Simulation summary

| Compound | Space group | System | experiment | Functional | Remark | Result |
|---|---|---|---|---|---|---|
| BiSbSe3 | - | neutral Sb-on-Se antisite (next to 3 Sb) in a sheet, under +1.5% of biaxial strain in its plane, 35-atom cell | - | HSE06 | - | calculated maximum bandgap in the neighbourhood of the Fermi energy 0.635 eV; calculated energy gap between occupied and unoccupied states 0.174 eV; largest atomic spin magnetic moment 0.115 μ_B |
| GaAl7N8 | Pm | neutral N vacancy (site 1 of 8), 32-atom cell | - | GGA-PBE | - | calculated maximum bandgap in the neighbourhood of the Fermi energy 2.931 eV; calculated energy gap between occupied and unoccupied states 0.000 eV |
| alpha-Si3N4 | P31c | - | optical gap 5.6 eV (powder, diffuse reflectance edge) | RPBE | - | calculated maximum bandgap in the neighbourhood of the Fermi energy 4.647 eV; calculated energy gap between occupied and unoccupied states 4.647 eV |
| Sn$_2$Se$_3$S | - | vanadium substitutional on Sn (next to 6 Se) in a sheet, substituted fraction x = 1/12 | - | r²SCAN | doubtful | calculated maximum bandgap in the neighbourhood of the Fermi energy 0.500 eV |
| HgZnSeTe | R3m | - | - | HSE06 | - | calculated maximum bandgap in the neighbourhood of the Fermi energy 0.738 eV; calculated energy gap between occupied and unoccupied states 0.738 eV |
| Li$_2$ScInO$_4$ | I$\bar{4}$m2 | Zn substitutional on Li (site 1 of 2), substituted fraction x = 1/8 | - | rev-vdW-DF2 | - | calculated maximum bandgap in the neighbourhood of the Fermi energy 2.393 eV; calculated energy gap between occupied and unoccupied states 0.000 eV |
| In$_3$GaSe$_4$ | P3m1 | neutral O in an interstitial position, periodic cell with 32 atoms | - | PBE+D3(BJ) | - | calculated maximum bandgap in the neighbourhood of the Fermi energy 0.549 eV; calculated energy gap between occupied and unoccupied states 0.549 eV |
| Ti$_2$Si$_3$C$_5$ | P3m1 | - | - | HSE06 | - | calculated maximum bandgap in the neighbourhood of the Fermi energy 1.754 eV; calculated energy gap between occupied and unoccupied states 1.754 eV |
| parascandolaite (KMgF$_3$) | - | neutral missing Mg atom, periodic cell with 40 atoms | - | r²SCAN | - | calculated maximum bandgap in the neighbourhood of the Fermi energy 8.309 eV; calculated energy gap between occupied and unoccupied states 0.000 eV |
| GeSi$_3$ | P3m1 | - | - | HSE06 | - | calculated maximum bandgap in the neighbourhood of the Fermi energy 0.891 eV; calculated energy gap between occupied and unoccupied states 0.891 eV |
| LiHS | Pcca | neutral H vacancy (site 2 of 2), 48-atom cell | - | HSE06 | - | calculated maximum bandgap in the neighbourhood of the Fermi energy 3.104 eV; calculated energy gap between occupied and unoccupied states 1.565 eV; total spin moment m$_s$ of the cell 1 μ_B; largest atomic spin magnetic moment 0.510 μ_B |
| LuYO$_3$ | P3m1 | Ba substitutional on Lu, +1% (0001) epitaxial strain, dopant fraction 1/6 | - | HSEsol | - | calculated maximum bandgap in the neighbourhood of the Fermi energy 5.404 eV; calculated energy gap between occupied and unoccupied states 0.141 eV; total spin moment m$_s$ of the cell 0.967 μ_B; largest atomic spin magnetic moment 0.164 μ_B |
| GeSe | - | S substituting for Se in a sheet, 1 in 18 | - | GGA-PBE | - | calculated maximum bandgap in the neighbourhood of the Fermi energy 1.158 eV; calculated energy gap between occupied and unoccupied states 1.158 eV |
| LaSi$_2$NbO$_8$ | I$\bar{4}$m2 | neutral missing Si atom (site 2 of 2), periodic cell with 36 atoms | - | HSE06@PBE | - | calculated maximum bandgap in the neighbourhood of the Fermi energy 3.431 eV; calculated energy gap between occupied and unoccupied states 3.431 eV |
| SiGe | P2$_1$ | - | Si0.5Ge0.5 (alloy, amorphous): optical gap 1.45 eV (film, hydrogenated a-Si,Ge:H, about 50 at.% Ge, glow discharge, Tauc plot) | r²SCAN | - | calculated maximum bandgap in the neighbourhood of the Fermi energy 0.672 eV; calculated energy gap between occupied and unoccupied states 0.672 eV |
| Ge$_3$Si | P$\bar{4}$m2 | As substitutional on Si, substituted fraction x = 1/8 | - | GFN1-xTB (tight binding) | - | calculated maximum bandgap in the neighbourhood of the Fermi energy 0.310 eV; calculated energy gap between occupied and unoccupied states 0.000 eV |